DFT results

At the HSEsol level, the (11-20) surface of MgZn2S3 (R3m) (3.8 Å film) shows an ionization potential of 7.21 eV.
At the PBE level, neutral antisite Sb on the Nb sublattice (SbNb) in Na2NbSbO6 (R3) (40-atom cell, from the pure elements) shows a formation energy of 4.11 eV.
According to PBE, the (100) surface of MoSi2-type Hf2Cu (4.7 Å film) (remark: doubtful: it includes the strain energy of another functional's geometry) has an E_surf of 2.05 J m-2.
At the r2SCAN level, the (110) surface of B2 MgLa (11.2 Å film) shows a calculated band gap Eg of 0.00 eV. When bulk MgLa (Pm-3m) is measured, the band gap is 0 eV (a metal, no gap).
According to PET-OMat-S (machine-learned potential), the (111) surface of K2MoCl6 (Fm-3m) (11.2 Å film) has an E_surf of 0.04 J m-2.
According to PBEsol, the (010) surface of α-V2O5 (Pmmn) (11.6 Å film) has an ionization potential of 6.66 eV.
At the PET-OMat-S (machine-learned potential) level, the (100) surface of Co2AgCu4 (C2/m) (5.3 Å film) shows an E_surf of 1.82 J m-2.
According to PBE+D3(BJ), the (110) surface of B1 CaTe (6.7 Å film) has a calculated band gap Eg of 0.84 eV. Experimentally, bulk CaTe (Fm-3m) has an optical gap of 4.1 eV.